{"compound": "tetragonal Dy2O2Te", "space_group": "#139", "system": "biaxially strained by +0.75% in the (001) plane", "lab value": "unstrained Dy2O2Te (I4/mmm): volume = 19.09 Å³/atom (diffraction)", "method": "PBE", "volume [Å³/atom]": 20.0}
{"compound": "cubic PbZrO3", "space_group": "Pm-3m", "method": "PBE", "remark": "doubtful: it includes the strain energy of another functional's geometry", "formation energy [eV/atom]": -2.43}
{"compound": "hexagonal ReO3", "space_group": "#182", "system": "(0001) in-plane biaxial strain of +3%, no out-of-plane cell relaxation", "method": "PBE", "lowest optical phonon at the zone centre (negative if imaginary) [cm⁻¹]": 205.0}
{"compound": "RbNaLi2O2", "space_group": "Pmn21", "system": "+2.4% uniaxial strain along [001]", "method": "PBEsol", "mean electron effective mass [m_e]": 0.45}
{"compound": "trigonal W2C", "space_group": "#162", "method": "LAK", "density of states within about 0.2 eV of the Fermi level [states/eV per atom]": 0.550}
{"compound": "trigonal CdHgSeTe", "space_group": "#156", "method": "Stillinger-Weber (force field)", "volume [Å³/atom]": 30.7}
{"compound": "pyrochlore Y2Mn2O7", "system": "biaxially strained by -0.75% in the (001) plane", "method": "PBEsol", "largest spin moment on one atom [μB]": 2.767, "energy relative to the unstrained cell [meV/atom]": 1.636, "mean in-plane stress, positive in tension [GPa]": -2.941}
{"compound": "monoclinic ZrCl4", "space_group": "#13", "system": "at a pressure of 1.5 GPa", "lab value": "ZrCl4 (P2/c) at ambient pressure: volume = 27.82 Å³/atom (diffraction)", "method": "PBE+D3(BJ)", "volume [Å³/atom]": 25.0}
{"compound": "orthorhombic GaAlBP3", "space_group": "#20", "system": "+4.5% [010]/[001] shear strain", "method": "revTPSS", "mean electron effective mass [m_e]": 0.33}
{"compound": "tetragonal FeTi2CSn", "space_group": "#123", "method": "MACE-MPA-0 (machine-learned potential)", "remark": "not the ground state", "formation energy [eV/atom]": -0.42}
{"compound": "tetragonal CaMgNH", "space_group": "#109", "method": "LAK", "remark": "doubtful: it includes the strain energy of another functional's geometry", "energy relative to the I-4m2 order [meV/atom]": -22.54}
{"compound": "hexagonal FeCu3Cd10", "space_group": "#194", "method": "PBE", "lattice constant a [Å]": 8.331, "lattice constant c [Å]": 8.973}
{"compound": "spinel CdCr2S4", "space_group": "Fd-3m", "system": "spins alternating (001) planes", "lab value": "CdCr2S4 (spinel, Fd-3m): optical gap = 1.57 eV (optical measurements)", "method": "HSE06", "computed band gap [eV]": 2.29}
{"compound": "trigonal In2GaP3", "space_group": "#156", "system": "biaxially strained by +1% in the (0001) plane", "method": "PBE", "volume [Å³/atom]": 24.9}
{"compound": "hexagonal Hf3P2S3", "space_group": "#189", "system": "(0001) in-plane biaxial strain of +1%, no out-of-plane cell relaxation", "method": "PBEsol", "density of states within about 0.2 eV of the Fermi level [states/eV per atom]": 0.143}
{"compound": "tetragonal HoCoCd2Ga3", "space_group": "#115", "system": "biaxially strained by -3% in the (001) plane", "method": "PBE", "lattice constant a [Å]": 4.233, "lattice constant c [Å]": 7.404, "density [g/cm³]": 8.236, "mean distance to the nearest neighbour [Å]": 2.668, "shortest distance from Cd to its first shell of neighbours [Å]": 2.594, "longest distance from Cd to its first shell of neighbours [Å]": 3.054}
{"compound": "rhombohedral Ni3ISn2N", "space_group": "#160", "system": "uniaxial [1-100] strain of -1%", "method": "PBEsol", "density of states within about 0.2 eV of the Fermi level [states/eV per atom]": 0.466, "energy relative to the unstrained cell [meV/atom]": 0.262, "uniaxial stress, positive in tension [GPa]": -0.476}
{"compound": "NaCl-type BaSe", "system": "at a pressure of 0.5 GPa", "lab value": "BaSe (Fm-3m) at ambient pressure: band gap = 3.6 eV", "method": "GW (G0W0 from PBE)", "computed band gap [eV]": 2.96}
{"compound": "hexagonal TaInO2", "space_group": "#187", "method": "PBEsol", "density of states within about 0.2 eV of the Fermi level [states/eV per atom]": 0.312}
{"compound": "trigonal MgCdZnSe3", "space_group": "#156", "method": "MACE-MPA-0 (machine-learned potential)", "remark": "without LO-TO splitting", "highest zone-center phonon frequency [cm-1]": 256}
{"compound": "rock-salt GeC", "method": "PBEsol+D3(BJ)", "formation energy [eV/atom]": 1.06}
{"compound": "hexagonal-diamond Ge", "system": "uniaxial [11-20] strain of +2%", "method": "GFN1-xTB (tight binding)", "energy relative to the unstrained cell [meV/atom]": 2.575, "uniaxial stress, positive in tension [GPa]": 1.619}
{"compound": "orthorhombic Ni2CuIn3", "space_group": "#65", "method": "LDA", "density of states within about 0.2 eV of the Fermi level [states/eV per atom]": 0.414}
{"compound": "orthorhombic Hf3MoN2", "space_group": "#38", "system": "uniaxial [001] strain of +3.6%, laterally clamped", "method": "PBE", "density of states within about 0.2 eV of the Fermi level [states/eV per atom]": 0.550, "energy relative to the unstrained cell [meV/atom]": 21.00, "uniaxial stress, positive in tension [GPa]": 12.48}